First-principles data

crystal; space group; system; functional; remark; result; lab value
triclinic BaFe2P2O8; P-1, no. 2; -; r2SCAN; -; magnetization M 0.6 μB/atom; -
GeBiSbS4; R3m; -; rev-vdW-DF2; -; calculated minimum direct band gap 0.523 eV; -
CsCl-type CuZr; -; +3% (111) biaxial strain, out-of-plane dimension fixed; PBEsol; -; "density of states within about 0.2 eV of the Fermi energy 1.433 states/eV per atom; average electron speed at the Fermi level 2.841 10⁵ m/s; highest spin moment of any atom 0.000 Bohr magnetons; total energy per atom referenced to zero strain 24.78 meV per atom; average in-plane normal stress (+ tensile, − compressive) 7.604 GPa"; -
WC-type niobium(III) nitride; P-6m2, no. 187; (0001) plane strained biaxially by +2%; rSCAN; -; density of states within about 0.2 eV of the Fermi energy 0.095 states/eV per atom; -
tetragonal Na2HgI4; I-4, no. 82; (001) plane strained biaxially by -2%; PET-OMat-S (machine-learned potential); -; "total energy per atom referenced to zero strain 0.972 meV per atom; average in-plane normal stress (+ tensile, − compressive) -0.173 GPa"; -
monoclinic ordered Sn0.2Ge0.1Si0.7; Cm, no. 8; (010) plane strained biaxially by +1%; PBE; -; "longest Si bond length in the first coordination shell 2.639 angstrom; out-of-plane strain normal to (010) -0.455 %"; -
trigonal Ti3Ta2Cu5; P3m1, no. 156; -; r2SCAN; -; density of states within about 0.2 eV of the Fermi energy 0.931 states/eV per atom; -
orthorhombic WNbSi2; Immm, no. 71; -; PBEsol; without LO-TO splitting; maximum zone-center phonon frequency (no LO-TO splitting) 404 1/cm; -
bcc titanium; -; -; LDA; -; V/N 16 Å^3/atom; volume 17.68 Å³/atom (298 K, diffraction)
rhombohedral PbGeSSe; R3m, no. 160; -; PBEsol; -; "polycrystalline shear modulus in the Voigt-Reuss-Hill approximation 23.65 GPa; VRH Young's modulus 61.37 GPa; elastic stiffness c11 96.57 GPa; elastic stiffness c12 28.80 GPa; elastic stiffness c13 34.93 GPa"; -
orthorhombic perovskite barium metatitanate; -; -; r2SCANh; -; calculated VBM–CBM gap 3.4 eV; BaTiO3 (P4mm): band gap 3.3 eV (n-type)
cubic tellurium; Pm-3m, no. 221; (001) plane strained biaxially by -2%; PET-MAD-S 1.6 (machine-learned potential); -; "total energy per atom referenced to zero strain 8.888 meV per atom; average in-plane normal stress (+ tensile, − compressive) -2.319 GPa"; -
orthorhombic ordered PbZr0.5Ti0.5O3; Imm2, no. 44; applied [010]–[001] shear of +4.5%; PBE; -; "harmonic average of the effective mass of holes over crystal directions 0.621 m0; total energy per atom referenced to zero strain 3.687 meV per atom; σ_shear 2.265 GPa"; -
tetragonal barium ferroniobate; P4/mmm, no. 123; at 7.5 gigapascals; LDA; -; calculated VBM–CBM gap 0.0 eV; -
Cr3Ge; Pm-3n; -3% uniaxial strain along [110]; LDA; -; density of states within about 0.2 eV of the Fermi energy 0.730 states/eV per atom; -
rhombohedral Zr3N; R-3c, no. 167; -; r2SCAN; -; ΔEf -1.0 eV/atom; -
cubic double perovskite Sr2GaSbO6; -; -; PBE; doubtful: it includes the strain energy of another functional's geometry; energy relative to the P4/mbm phase -0.86 meV per atom; -
tetragonal Co4NiSi10; I4/m, no. 87; -2.25% (001) biaxial strain, out-of-plane dimension fixed; PBEsol; -; "mean nearest-neighbor separation 2.264 angstrom; shortest center-to-vertex distance in the Ni coordination polyhedron 2.288 angstrom; longest Ni bond length in the first coordination shell 2.288 angstrom"; -
hcp lanthanum metal; -; +1.6% (0001) biaxial strain, out-of-plane dimension fixed; PBEsol; doubtful; average electron speed at the Fermi level 3.631 10⁵ m/s; -
hexagonal SrFI; P63/mmc, no. 194; -; SevenNet-l3i5 (machine-learned potential); -; "polycrystalline shear modulus in the Voigt-Reuss-Hill approximation 18.33 GPa; VRH Young's modulus 46.99 GPa; elastic stiffness c11 76.36 GPa; elastic stiffness c12 34.88 GPa; elastic stiffness c13 16.68 GPa; elastic stiffness c33 48.37 GPa"; -
AgAu4Pd; P-6m2; at 9 GPa; PBEsol; -; "lattice parameter along the a axis 4.539 angstrom; length of lattice vector c 5.438 angstrom; density 17.15 g/cm³; mean nearest-neighbor separation 2.649 angstrom; shortest center-to-vertex distance in the Pd coordination polyhedron 2.621 angstrom; longest Pd bond length in the first coordination shell 2.950 angstrom"; -
monoclinic ordered Mg0.75Hg0.25S0.5Se0.5; Cm, no. 8; constrained to the Cd3HgS2Se2 lattice; LDA; doubtful; harmonic average of the effective mass of holes over crystal directions 0.463 m0; -
rocksalt magnesium monoxide; -; -1.6% [111] uniaxial strain; PBE+D3(BJ); -; V/N 9 Å^3/atom; unstrained MgO (Fm-3m): volume 9.35 Å³/atom (300 K, diffraction)
L12 LaTl3; Pm-3m; -; PBEsol; -; V/N 28 Å^3/atom; -
rhombohedral Ru3WO8; R-3, no. 148; +2.4% (0001) biaxial strain, out-of-plane dimension fixed; PET-OMAD-S (machine-learned potential); -; "total energy per atom referenced to zero strain 22.21 meV per atom; average in-plane normal stress (+ tensile, − compressive) 14.60 GPa"; -
tetragonal rutile vanadium(IV) oxide; -; initially in the rutile phase; SevenNet-l3i5 (machine-learned potential); doubtful: it relaxed to a cell whose proportions differ from the given one's by over 8%; energy relative to the I4/mmm phase -47.87 meV per atom; -
CaCu5-type YNi5; -; (0001) plane strained biaxially by +3%; PBE; -; "density of states within about 0.2 eV of the Fermi energy 1.095 states/eV per atom; spin polarization around the Fermi energy -20.79 %; highest spin moment of any atom 0.339 Bohr magnetons"; -
rhombohedral Au4AgPdSn2; R3m, no. 160; -; PBEsol; -; ΔEf -0.1 eV/atom; -
tetragonal Sb2Te; P4/nmm, no. 129; -; PBE+D3(BJ); doubtful; length of lattice vector c 12.05 angstrom; -
hexagonal ZrFeP; P-62m, no. 189; -; PBE; -; ΔEf -1.0 eV/atom; -
tetragonal Ba2LaVO6; I4/m, no. 87; -; PBEsol; -; "density 6.228 g/cm³; mean nearest-neighbor separation 2.118 angstrom; lattice parameter along the a axis 5.936 angstrom; length of lattice vector c 8.483 angstrom; mean distance between the lanthanum site and the 6 closest atoms 2.347 angstrom"; -
tetragonal Al2Cu; I4/mcm, no. 140; at 9 gigapascals; PBEsol; -; "density of states within about 0.2 eV of the Fermi energy 0.325 states/eV per atom; H − H(I4/mmm) -63.11 meV per atom"; -